Calculated properties

At the CHGNet 0.3.0+D3(BJ) (machine-learned potential) level, Sc2AlN3 (Immm) (+3% biaxial strain in the (001) plane, other dimensions held) shows a softest optical mode frequency at q = 0 (negative if unstable) of -68.26 cm-1. According to DFT-PBE, Ca3Zr2S4Te3 (No. 107) has a mass per unit volume of 3.808 g/cm3, a mean distance to the closest neighbouring atom of 2.654 Å, a lattice parameter a of 4.935 Å, a c lattice constant of 29.13 Å and an average first-shell bond length around the Ca site of 3.387 Å. According to rev-vdW-DF2, Nb3MoS8 (No. 25) (remark: doubtful) has a density of states N(E) averaged over approximately E_F ± 0.4 eV of 0.576 states/eV per atom. At the DFT (r2SCAN) level, Th2P2SeS (No. 11) (at 4 GPa) shows a volume per atom of 21.8 A^3/atom. At the DFT-PBEsol level, Fe2Co3Ni3 (No. 99) shows a net magnetic moment μ of 1.53 Bohr magnetons per atom. According to hybrid DFT (HSE06), a freestanding sheet of PtSe2 (+4.8% biaxial strain in its plane) has an electron affinity of 4.57 eV. At the vdW-DF2 level, PdPt2 (No. 71) shows a formation energy of -0.02 eV/atom. According to DFT (r2SCAN), Na2ThN2 (No. 147) (at 6 GPa) has a hole effective mass (harmonic mean over directions) of 1.069 m₀. According to DFT-PBEsol, Ga2AlN3 (No. 119) (remark: without LO-TO splitting) has a maximum zone-center phonon frequency (no LO-TO splitting) of 733 cm-1. At the MACE-MPA-0 (machine-learned potential) level, CoCuAl2 (No. 10) shows a bulk modulus B of 130 GPa. At the DFT-PBE level, Ce2TeS (P4/mmm) (remark: doubtful) shows a net magnetic moment μ of 0.36 Bohr magnetons per atom. According to DFT-PBE, CdPtH6 (No. 148) (remark: doubtful) has a hole effective mass (harmonic mean over directions) of 0.435 m₀. According to SevenNet-l3i5 (machine-learned potential), Li2TaNbO6 (No. 225) has a volume per atom of 12.5 A^3/atom. At the DFT-PBEsol level, rutile-type RuO2 shows a bulk modulus B of 285 GPa. As measured, it has a bulk modulus of 270 GPa (single crystal, high-pressure single-crystal X-ray diffraction). According to DFT-PBEsol, rocksalt AgF (No. 225) has a lattice parameter a of 4.880 Å, a mass per unit volume of 7.253 g/cm3, a mean distance to the closest neighbouring atom of 2.440 Å, a shortest F–neighbor distance in the first coordination shell of 2.440 Å and a distance from F to its farthest first-shell neighbor of 2.440 Å. When AgF (Fm-3m) is measured, a = 4.92 Å (cF8) and the density is 7.076 g/cm³ (rock salt (B1)). At the DFT-PBE level, Cd2HgS3 (No. 156) (remark: doubtful: it includes the strain energy of another functional's geometry) shows a formation energy of -0.45 eV/atom.